Simulation summary

With HSE12, we obtain for trigonal MgCdSSe(11$\bar{2}$0) [P3m1] (6.3 Å film) an E$_{vac}$ − E$_{VBM}$ of 6.93 eV.

With r²SCAN, we obtain for rhombohedral MgNi$_{2}$Cu$_{3}$ [R$\bar{3}$m] a lattice parameter a of 5.113 Å, a lattice parameter c of 18.83 Å, a calculated density of 7.765 g/cm3, a mean NN distance of 2.510 Å and a shortest interatomic contact of 2.498 Å.

In experiments on undoped Al2O3 (phase not stated), the band gap is 8.7 eV. With HSE, we obtain for the $\mathrm{Te_{Al}}$ defect in Rh2O3(II)-type aluminum oxide (6.25% Te) a calculated largest eigenvalue gap in the neighborhood of the Fermi level of 2.395 eV, a calculated HOMO-LUMO gap of 1.870 eV, a total spin magnetic moment of the cell of 1 Bohr magnetons and a largest atomic spin magnetic moment of 0.214 Bohr magnetons.

Calculations on the $\mathrm{C_{N}}$ defect (site 2 of 4) in rhombohedral Ga$_{5}$N$_{4}$As [R3m] (1 in 16) with r²SCAN yield a DOS within ~0.4 eV of E$_{F}$ of 0.057 states/eV per atom.

Calculations on the $\mathrm{As_{Sn}}$ defect in hexagonal GeSi$_{2}$C$_{2}$Sn [P6$_{3}$mc] (1 in 8) with HSE yield a substitutional energy of 1.48 eV.

With mBEEF, we obtain for cubic Na$_{3}$AuIn$_{2}$ [Fd$\bar{3}$m] a DOS within ~0.4 eV of E$_{F}$ of 0.336 states/eV per atom.

With optPBE-vdW, we obtain for trigonal U$_{2}$PN$_{2}$(10$\bar{1}$1) [P$\bar{3}$m1] (5.8 Å film) (remark: doubtful: the average over energy may be far from the value at the Fermi level itself, and can even change the other way) a DOS within ~0.2 eV of E$_{F}$ of 1.546 states/eV per atom.

With GGA-PBEsol, we obtain for the $\mathrm{P_{N}}$ defect (site 1 of 3) in orthorhombic SrMg$_{2}$CrN$_{4}$ [Pmn2$_{1}$] (1 in 16) a substitutional energy of 1.13 eV.

With r²SCAN, we obtain for trigonal Y$_{2}$Pd$_{6}$In [P$\bar{3}$m1] a cell volume per atom of 18.8 Å^3/atom.

With r²SCAN, we obtain for the $\mathrm{Vac_{Al}}^{×}$ defect in trigonal Y$_{3}$IrAl$_{3}$SnGe [P3] (27-atom cell) an average outward movement of the atoms coordinating the defect site of 0.028 Å and a maximum host-atom displacement of 0.168 Å.

With r²SCAN, we obtain for the $\mathrm{Ge_{Pt}}$ defect in fluorite-type PtSn$_{2}$ [Fm$\bar{3}$m] (1 in 8) (remark: doubtful) a DOS within ~0.4 eV of E$_{F}$ of 0.420 states/eV per atom.

Calculations on a (100) film of Ti5Sn (about 8 Å thick, with Zr for the outermost Ti) with HISS yield a calculated band gap of 0.00 eV.

As measured, undoped Cu2GeS3 (Cc) has a band gap of 1.59 eV (exciton photoluminescence). Calculations on the $\mathrm{In_{Ge}}$ defect in orthorhombic copper germanium sulfide [Cmc2$_{1}$] (1 in 6) with GGA-PBEsol yield a calculated largest eigenvalue gap in the neighborhood of the Fermi level of 0.266 eV and a calculated HOMO-LUMO gap of 0.000 eV.

With GGA-PBEsol, we obtain for Hf substituting for Sc in Sc2TiRh5B2 [P4/mbm] (1 in 8) a substitutional energy of 0.27 eV.

With WC, we obtain for the $\mathrm{Ga_{Sn}}$ defect (next to 4 S and 2 Te) in monoclinic Sn$_{3}$PtS$_{6}$Te$_{2}$ [Cm] (1 in 12) (remark: doubtful: it includes the strain energy of another functional's geometry) a substitutional energy of -0.06 eV.

With GGA-PBEsol, we obtain for orthorhombic K$_{2}$TlBr$_{3}$(010) [Immm] (16.3 Å film) a CBM depth below vacuum of 1.84 eV.

Calculations on the $\mathrm{Vac_{Se}}^{×}$ defect (site 6 of 6) in a sheet of Hf$_{3}$ZrS$_{2}$Se$_{6}$ (36-atom cell) with r²SCAN yield a work function Φ of 4.80 eV.

With HSE, we obtain for beta-strontium cyanamide(11$\bar{2}$0) (5.9 Å film) a calculated minimum vertical band gap of 3.364 eV.

With GGA-PBEsol, we obtain for monoclinic CuHgInTe$_{3}$(010) [Cm] (11.1 Å film) a CBM depth below vacuum of 4.14 eV.

With HSE03, we obtain for NiNb2S4Se2 [C2/m] a DOS within ~0.2 eV of E$_{F}$ of 0.151 states/eV per atom.

Experimentally, undoped Zn2SiO4 (willemite, R-3) has a band gap of 5.4 eV. With r2SCAN+D3(BJ), we obtain for C substituting for Zn in Zn2SiO4 [I-42d] (1 in 8) a calculated largest eigenvalue gap in the neighborhood of the Fermi level of 1.822 eV and a calculated HOMO-LUMO gap of 1.822 eV.

With r2SCAN+D3(BJ), we obtain for monoclinic Au$_{3}$InGaSb(100) [P2$_{1}$/m] (7.7 Å film) (remark: doubtful) a DOS within ~0.2 eV of E$_{F}$ of 0.334 states/eV per atom.

Calculations on the $\mathrm{Ni_{Pt}}$ defect in tetragonal PtPdCuSn [I$\bar{4}$m2] (1 in 8) with r²SCAN yield a substitutional energy of 0.76 eV.

Calculations on the $\mathrm{Vac_{U}}^{×}$ defect in fluorite urania (24-atom cell) with r2SCAN+SOC (remark: doubtful) yield a DOS within ~0.4 eV of E$_{F}$ of 0.565 states/eV per atom.

With SOGGA11, we obtain for the $\mathrm{Cu_{Al}}^{×}$ defect in hexagonal TiCuAl [P$\bar{6}$m2] (36-atom cell, from the pure elements) (remark: doubtful: it includes the strain energy of another functional's geometry) an E$_{form}$ of 0.90 eV.

Calculations on the $\mathrm{Pb_{As}}$ defect in tetragonal ScPd$_{4}$As$_{2}$ [P4$_{2}$/mnm] (1 in 8) with r²SCAN yield a lattice parameter a of 7.682 Å, a lattice parameter c of 4.047 Å, an average of the 6 shortest interatomic distances from the doping site of 2.717 Å and a relative change in mean atomic volume of 2.454 %.

With HSE12s, we obtain for La substituting for Y (next to 8 Mg and 6 Y) in SrMg5Y4 [P4/mmm] (1 in 16) a DOS within ~0.4 eV of E$_{F}$ of 0.842 states/eV per atom.

Calculations on tetragonal MgSc$_{3}$Au$_{2}$ [P4/mmm] with MS-B86bl (remark: doubtful: it includes the strain energy of another functional's geometry) yield a ΔE$_{f}$ of -0.63 eV per atom.

Calculations on rhombohedral Zr$_{2}$ZnN [R$\bar{3}$m] with HSE (remark: doubtful: it includes the strain energy of another functional's geometry) yield a ΔE$_{f}$ of -1.05 eV per atom.

Calculations on the $\mathrm{Mg_{Ag}}$ defect in monoclinic FrAg$_{2}$CuSe$_{2}$ [C2/m] (1 in 8) with DD-r2SCANH yield a calculated largest eigenvalue gap in the neighborhood of the Fermi level of 2.003 eV, a total spin magnetic moment of the cell of 1 Bohr magnetons and a largest atomic spin magnetic moment of 0.073 Bohr magnetons.

Calculations on monoclinic Cd$_{4}$HgS$_{4}$Se(010) [Cm] (4.2 Å film) with HISS yield a calculated minimum vertical band gap of 3.138 eV.

Calculations on hexagonal Mg$_{3}$Y$_{3}$CuZn$_{2}$ [P$\bar{6}$2m] with r²SCAN yield a lattice parameter a of 7.476 Å, a lattice parameter c of 4.135 Å, a calculated density of 4.431 g/cm3, a mean NN distance of 2.880 Å and a shortest interatomic contact of 2.738 Å.